Simulation summary

Chevrel-phase CeMo6Se8 [R-3] by r2SCAN meta-GGA → volume 21.1 Å³ per atom
Cs3Na3Bi2 [P3m1] by r²SCAN+rVV10 → volume 44.1 Å³ per atom
ScNiGa5 [P4/mmm] by r2SCAN meta-GGA → volume 15.9 Å³ per atom
WFe2Ni2 intermetallic [C2/m] by r2SCAN meta-GGA → volume 12.0 Å³ per atom
Ba5AuBi2O (barium gold bismuth oxide) [P4/mmm] by r²SCAN+rVV10 → volume 37.6 Å³ per atom
TcCs2Cl2F4 [C2/m] by r²SCAN+rVV10 → volume 22.5 Å³ per atom
TiTaNb2 [F-43m] by r2SCAN meta-GGA → volume 17.9 Å³ per atom
K2Sb2SeS3 [P1] by r²SCAN+rVV10 → volume 29.6 Å³ per atom
Zr3AlS (zirconium aluminum sulfide) [Cmcm] by r2SCAN meta-GGA → volume 20.2 Å³ per atom
Cs2Bi2USe6 (cesium bismuth uranium selenide) [C2/m] by r²SCAN+rVV10 → volume 35.7 Å³ per atom
Ba2Ag4Zn3In [P-4m2] by r2SCAN meta-GGA → volume 24.2 Å³ per atom
Cr2Co3Ni3 intermetallic [Pmmm] by r2SCAN meta-GGA → volume 11.1 Å³ per atom
Ca2Pt4Ge3Si [P-4m2] by r2SCAN meta-GGA → volume 18.4 Å³ per atom
K3YPu2O9 [C2] by r²SCAN+U → volume 15.5 Å³ per atom
Rb2K3NpO6 (rubidium potassium neptunium oxide) [C2/m] by r2SCAN meta-GGA → volume 19.3 Å³ per atom
Sr3ZnSi2 [P21/c] by r2SCAN meta-GGA → volume 32.9 Å³ per atom
Pd6PtAg5 [Immm] by r2SCAN meta-GGA → volume 15.8 Å³ per atom
KNa2BiCl6 (potassium sodium bismuth chloride) [R3] by r²SCAN+rVV10 → volume 28.0 Å³ per atom
calcium zincate (CaZn2(OH)6·2H2O) by r2SCAN meta-GGA → volume 9.2 Å³ per atom
SrTcO3 (strontium technetium oxide) [Imma] by r2SCAN meta-GGA → volume 12.4 Å³ per atom
Sc3Ni6Ge2 (scandium nickel germanide) [Im-3m] by r2SCAN meta-GGA → volume 14.0 Å³ per atom
MgPd3Ga2 intermetallic [P-3m1] by r2SCAN meta-GGA → volume 14.8 Å³ per atom
Ag6Ga8Sn intermetallic [R-3] by r2SCAN meta-GGA → volume 18.4 Å³ per atom
Co3NiB4 (cobalt nickel boride) [Pm] by r2SCAN meta-GGA → volume 7.7 Å³ per atom
Ba8RhPt3 [R-3m] by r²SCAN+rVV10 → volume 43.5 Å³ per atom
RbNa2As (rubidium sodium arsenide) [Pmmn] by r²SCAN+rVV10 → volume 31.1 Å³ per atom
Bi4Ta3O14 [C2/c] by r2SCAN meta-GGA → volume 14.0 Å³ per atom [experimental value: volume 14.08 Å³/atom (293 K, diffraction)]
Ba2CuZn [P63/mmc] by r²SCAN+rVV10 → volume 36.3 Å³ per atom
Sr2MgAu3In4 intermetallic [P-4m2] by r2SCAN meta-GGA → volume 25.2 Å³ per atom
TaP4 (tantalum phosphide) [C2/c] by r2SCAN meta-GGA → volume 17.3 Å³ per atom
KZnPuTe3 (potassium zinc plutonium telluride) [Cmcm] by r²SCAN+rVV10 → volume 33.4 Å³ per atom
V4OF11 [P-1] by r²SCAN+U → volume 12.5 Å³ per atom